{"compound": "PtTi3", "space_group": "Cmcm", "method": "DFT (r2SCAN)", "heat of formation [eV/atom]": -0.51}
{"compound": "Mg2SnZnO4", "space_group": "P2/m", "method": "hybrid DFT (HSE06)", "computed electronic band gap [eV]": 1.27}
{"compound": "Al6Si5", "space_group": "R-3c", "system": "pressure: 10 GPa", "method": "vdW-DF3-opt2", "average electron effective mass [m0]": 0.22}
{"compound": "HgFeLa2O6", "space_group": "R3", "system": "R3-type order, 43% pairs of dissimilar atoms", "method": "DFT (r2SCAN)", "mass density [g/cm^3]": 7.825, "mean distance to the closest neighbouring atom [angstrom]": 2.037, "lattice parameter a [angstrom]": 5.870, "c-axis lattice parameter [angstrom]": 26.89}
{"compound": "WYO4", "space_group": "I41/a", "system": "pressure: 6 GPa", "method": "DFT (r2SCAN)", "average DOS within approximately ±0.4 eV of the Fermi level [states/eV per atom]": 0.526}
{"compound": "P4S3", "space_group": "R-3m", "measured": "P4S3 (Pnma): density = 2.03 g/cm³ (290 K, flotation)", "method": "r2SCAN+D3(BJ)", "mass density [g/cm^3]": 2.932, "mean distance to the closest neighbouring atom [angstrom]": 2.357, "lattice parameter a [angstrom]": 3.406, "c-axis lattice parameter [angstrom]": 74.44, "mean distance between the P site and its first-shell neighbors [angstrom]": 2.384}
{"compound": "Ni3Ca2As", "space_group": "R-3m", "method": "vdW-DF2", "average volume per atom [Å3/atom]": 17.6}
{"compound": "SnPtHfS6", "space_group": "Cm", "method": "r2SCAN+D3(BJ)", "computed electronic band gap [eV]": 1.45}
{"compound": "W2NbTa2Si4", "space_group": "C2/m", "method": "DFT-PBEsol", "heat of formation [eV/atom]": -0.32}
{"compound": "gamma-PbGe4O9", "system": "+3.6% strain along the [100] axis, no transverse cell relaxation", "method": "LAK", "remark": "doubtful", "average electron effective mass [m0]": 1.89}
{"compound": "CrW3B4", "space_group": "Imm2", "method": "DFT (r2SCAN)", "computed electronic band gap [eV]": 0.00}
{"compound": "MnLi2TeO6", "space_group": "R3", "system": "120° spiral spin structure", "method": "hybrid DFT (HSE06)", "computed electronic band gap [eV]": 2.89}
{"compound": "Al4Ga2N5As", "space_group": "Cm", "method": "DFT-PBEsol", "heat of formation [eV/atom]": -0.89}
{"compound": "NiY6Ge2", "space_group": "P-62m", "method": "HISS", "average DOS within approximately ±0.2 eV of the Fermi level [states/eV per atom]": 0.990}
{"compound": "ZrTa3C4", "space_group": "C2/m", "system": "+0.8% uniaxial strain along [100]", "method": "PET-OMAD-S (machine-learned potential)", "average volume per atom [Å3/atom]": 11.3}
{"compound": "AlScK2F4Cl4", "space_group": "I4/mmm", "method": "DFT (r2SCAN)", "harmonic mean of the directional hole effective masses [m0]": 1.664}
{"compound": "A15 Nb3Al", "space_group": "Pm-3n", "system": "-0.5% uniaxial strain along [001]", "measured": "unstrained Nb3Al (Pm-3n): band gap = 0 eV (a metal, no gap)", "method": "HISS", "computed electronic band gap [eV]": 0.00}
{"compound": "V4Ti3Nb2", "space_group": "P-3m1", "method": "SevenNet-l3i5 (machine-learned potential)", "remark": "doubtful: it relaxed to a cell whose proportions differ from the given one's by over 8%", "average volume per atom [Å3/atom]": 15.6}
{"compound": "N", "space_group": "C2221", "system": "pressure: 2 GPa", "measured": "N2 (solid) at ambient pressure: refractive index = 1.22 (4 K)", "method": "HSE06+BSE", "binding energy of the lowest zero-momentum exciton [eV]": 5.501, "lowest dipole-allowed exciton energy [eV]": 7.590, "onset energy of strong light absorption (abs. coeff. 10/μm) [eV]": 7.554, "589 nm reflectivity [%]": 3.754, "refractive index at 589 nm": 1.481}
{"compound": "Y6CP2S3", "space_group": "C2/m", "system": "+1.5% shear strain between [100] and [010]", "method": "DFT (r2SCAN)", "average DOS within approximately ±0.4 eV of the Fermi level [states/eV per atom]": 0.249, "strain energy [meV per atom]": 0.832, "shear stress σ_s [GPa]": 0.840}
{"compound": "Ga2Cu3Pt2", "space_group": "R3m", "system": "-1.5% [0001] uniaxial strain", "method": "PET-OMat-S (machine-learned potential)", "average volume per atom [Å3/atom]": 14.1}
{"compound": "Cr2Y2C3", "space_group": "C2/m", "system": "ε_biax = +2% in the (001) plane, all other strains zero", "method": "DFT-PBEsol", "average DOS within approximately ±0.2 eV of the Fermi level [states/eV per atom]": 0.677, "strain energy [meV per atom]": 12.02, "average in-plane stress (tensile positive) [GPa]": 6.987}
{"compound": "C10H7Sb3", "space_group": "P-1", "system": "pressure: 1.5 GPa", "method": "rVV10", "min. optical phonon freq. at Γ (imag. as negative) [cm⁻¹]": 23.73}
{"compound": "AlMn3Ta2", "space_group": "P4/mmm", "method": "LDA+SOC", "computed electronic band gap [eV]": 0.00}
{"compound": "elpasolite GaKCs2F6", "system": "+3% [001] uniaxial strain", "method": "hybrid DFT (HSE06)", "mass density [g/cm^3]": 4.286, "mean distance to the closest neighbouring atom [angstrom]": 2.243, "minimum first-shell distance around Ga [angstrom]": 1.911, "largest Ga–ligand distance in the first coordination shell [angstrom]": 1.933, "average transverse strain [%]": -0.672}
{"compound": "Sr3SiO", "space_group": "Pnma", "measured": "volume = 25.54 Å³/atom (diffraction)", "method": "DFT (r2SCAN)", "average volume per atom [Å3/atom]": 25.8}
{"compound": "TaScBa2O6", "space_group": "Pmm2", "method": "DFT-PBEsol", "remark": "without LO-TO splitting", "top zone-centre optical mode [cm⁻¹]": 750}
{"compound": "C4H8N10O8", "space_group": "P-1", "system": "biaxial ε_∥ = +3%, (001) plane", "method": "r2SCAN+D3(BJ)", "largest H–ligand distance in the first coordination shell [angstrom]": 1.037, "(001) out-of-plane strain [%]": -3.116}
{"compound": "gamma-AlTi", "space_group": "P4/mmm", "system": "-0.5% [001] uniaxial strain", "measured": "AlTi (tetragonal P4/mmm): a = 2.831, c = 4.067 Å (phase in multiphase Ta-doped Ti-Al alloy, XRD Rietveld refinement); unstrained AlTi (γ, L1_0, P4/mmm): density = 3.837 g/cm³", "method": "DFT (r2SCAN)", "lattice parameter a [angstrom]": 2.816, "c-axis lattice parameter [angstrom]": 4.042, "mass density [g/cm^3]": 3.878, "mean distance to the closest neighbouring atom [angstrom]": 2.816, "minimum first-shell distance around Al [angstrom]": 2.816, "largest Al–ligand distance in the first coordination shell [angstrom]": 2.837}
{"compound": "kesterite Cu2CdGeSe4", "method": "hybrid DFT (HSE06)", "onset energy of strong light absorption (abs. coeff. 10/μm) [eV]": 2.113, "589 nm reflectivity [%]": 27.67, "refractive index at 589 nm": 3.146, "extinction coefficient κ (λ = 589 nm)": 0.457, "refractive index at 193 nm": 2.576, "extinction coefficient κ (λ = 193 nm)": 1.687}
{"compound": "PbMg2Cl6", "space_group": "P-31m", "system": "biaxial ε_∥ = -1.5%, (0001) plane", "method": "RS-DDH", "computed electronic band gap [eV]": 6.18}
{"compound": "Ta2ZnC", "space_group": "R-3m", "system": "on the lattice of Mo2ZnC", "method": "DFT-PBEsol", "average DOS within approximately ±0.2 eV of the Fermi level [states/eV per atom]": 0.275, "mean Fermi velocity ⟨v_F⟩ [10⁵ m/s]": 3.821, "modulus of rigidity (Hill average) [GPa]": 119.2, "polycrystalline Young's modulus (Hill) [GPa]": 311.7, "elastic stiffness constant C11 [GPa]": 472.3, "elastic stiffness constant C12 [GPa]": 196.6}